ScInN2 [R-3m], +1.2% uniaxial strain along [1-100]
functional: PBE
unit cell dimension a: 3.313 Å
c: 15.73 Å
theoretical density: 6.305 g cm⁻³
mean NN distance: 2.285 Å
minimum first-shell distance around Sc: 2.266 Å
longest Sc–neighbour distance in the first coordination sphere: 2.290 Å

CuCoNi2Al4 [Pmmm], +1% uniaxial strain along [010]
functional: PBEsol
unit cell dimension a: 2.852 Å
lattice constant b: 5.801 Å
c: 5.759 Å
theoretical density: 6.061 g cm⁻³
mean NN distance: 2.476 Å
minimum first-shell distance around Cu: 2.525 Å

fluorite-type lutetium dihydride [Fm-3m]
functional: r²SCAN
unit cell dimension a: 5.004 Å
theoretical density: 9.384 g cm⁻³
mean NN distance: 2.167 Å
experimental value: a = 5.032 Å (cubic fluorite, powder XRD), density = 9.22 g/cm³ (fluorite)

Mn3Pd2BiSb [Fd-3m]
functional: PBE
unit cell dimension a: 12.76 Å